Calculated properties

GGA-PBEsol gives CrFeCoCd (F-43m) an atomic volume of 13.6 Å³ per atom.
GGA-PBEsol gives ZrPbO3 (P4mm, tetragonal) ((001) plane strained biaxially by -2%) a conduction-band effective mass of 0.33 m_0.
PET-OMat-S (machine-learned potential) gives Ge3Pb3C2 (R3m, rhombohedral) a ΔHf of 0.58 eV per atom.
GGA-PBE predicts that Ti2MnO4 (I-4m2, tetragonal) (constrained to the MnCr2O4 lattice) has a DOS within ~0.4 eV of EF of 0.454 states/eV per atom, a near-EF spin polarization of 7.01 % and a largest atomic spin magnetic moment of 4.122 Bohr magnetons.
SevenNet-0 (machine-learned potential) predicts that Fe4AsP (P4mm) (-2.4% biaxial strain in the (001) plane) has an energy relative to the unstrained structure of 7.765 meV atom⁻¹ and a mean in-plane normal stress in the tension-positive convention of -4.458 GPa.
GGA-PBEsol gives InSc3Y3N7 (R3m, rhombohedral) ((0001) plane strained biaxially by +0.75%) an ε⊥ (normal to the (0001) plane) of -0.391 %.
LAK gives Mg4Cd3S4Se3 (R3m, rhombohedral) ((11-20) plane strained biaxially by +2.4%) (remark: doubtful: the differences between the cells may be largely numerical noise or rounding) a conduction-band effective mass of 0.24 m_0.
rVV10 predicts that ordered Ta0.5Nb0.5MoS4 (Pm, monoclinic) has an atomic volume of 19.1 Å³ per atom.
GGA-PBE gives ordered Si0.5Ge0.5 (P-6m2, hexagonal) (+0.8% uniaxial strain parallel to [11-20]) (remark: doubtful: the gap is so narrow that the bands may be crossed or inverted) a calculated smallest valence-to-conduction band gap at the same k-point of 0.087 eV.
GGA-PBE predicts that hexagonal MnSb (collinear AFM, moments changing sign from one (0001) plane to the next) (remark: doubtful) has a lattice parameter c of 5.662 angstrom. Measurements on MnSb (NiAs type, P63/mmc) find a = 4.128, c = 5.796 Å.
PBE+U gives CrK2F5 (C2/m, monoclinic) a largest atomic spin magnetic moment of 2.900 Bohr magnetons.
GGA-PBEsol predicts that InAlN2 (P3m1) has a lattice parameter along the a axis of 3.307 angstrom, a lattice parameter c of 5.449 angstrom, a density of 5.463 g cm⁻³, a ⟨dNN⟩ of 1.953 angstrom, a shortest bond length from Al to its first coordination sphere of 1.866 angstrom and a longest center-to-vertex distance in the Al coordination polyhedron of 1.985 angstrom.
GGA-PBE gives Nb8Al2C3N3 (P-3m1) a density of 7.103 g cm⁻³, a ⟨dNN⟩ of 2.265 angstrom, a lattice parameter along the a axis of 3.113 angstrom, a lattice parameter c of 24.38 angstrom and an average distance from the Nb site to the atoms in its nearest-neighbour shell of 2.206 angstrom.
revPBE gives β-Tl an atomic volume of 33.5 Å³ per atom. As measured, it has a volume of 29.25 Å³/atom (diffraction).
PET-OMat-S (machine-learned potential) predicts that ordered Ta0.5Nb0.5N (C2/m, monoclinic) (applied [001]–[010] shear of +4.5%) has an energy relative to the unstrained structure of 9.436 meV atom⁻¹ and a σ_shear of 6.071 GPa.
GGA-PBEsol predicts that Sn2ZrPb3O9 (Cmmm, orthorhombic) (remark: doubtful) has a hole effective mass mh* harmonically averaged over directions of 1.741 m_0.